| Formula | Symmetry | Case | Method | Remark | Result | experiment |
|---|---|---|---|---|---|---|
| ordered Mg0.5Cd2.5Pt2Au | I4/mmm | - | DFT (PBEsol) | - | incompressibility 143 GPa | - |
| chalcopyrite copper indium sulfide | I-42d | - | DFT (r2SCAN) | without LO-TO splitting | highest Γ-point phonon frequency 320 cm^-1 | highest zone-centre phonon 328 cm⁻¹ (infrared spectroscopy) |
| Th4N4Cl3F | Cm | - | DFT (PBEsol) | - | polycrystalline shear wave velocity 1.444 km s⁻¹; Debye temperature derived from elastic moduli 170.4 K | - |
| Hf3S | R-3c | - | DFT (r2SCAN) | - | density of electronic states g(E) within roughly 0.2 eV on either side of the Fermi level 0.620 states/eV per atom | - |
| wurtzite-derived Mg2PN3 | - | - | SCAN+rVV10 | - | average volume per atom 11 Å³/atom | volume 10.87 Å³/atom (diffraction) |
| foordite tin niobate | - | -3.6% uniaxial deformation along [100], cell otherwise fixed | DFT (r2SCAN) | - | calculated minimum direct energy gap 1.872 eV | - |
| zinc chromate | P2/c | - | DFT (r2SCAN) | without LO-TO splitting | highest Γ-point phonon frequency 874 cm^-1 | - |
| NbRu2Al | Fm-3m | -1.6% uniaxial strain along [001] | hybrid DFT (HSE06) | - | average volume per atom 14 Å³/atom | unstrained NbRu2Al (Fm-3m): volume 14.43 Å³/atom (diffraction) |
| TiNbMoPt | F-43m | - | BEEF-vdW | - | formation energy per atom -0.4 eV atom⁻¹ | - |
| LaGaSi | P-6m2 | - | revTPSS | - | density of electronic states g(E) within roughly 0.2 eV on either side of the Fermi level 0.253 states/eV per atom; Fermi-surface average of vF 4.573 10⁵ m/s | - |
| KPt2As2 | I4/mmm | - | DFT (LDA) | - | density of electronic states g(E) within roughly 0.2 eV on either side of the Fermi level 0.474 states/eV per atom | - |
| LiRbK2OI2 | I4mm | - | SCAN+rVV10 | - | formation energy per atom -1.6 eV atom⁻¹ | - |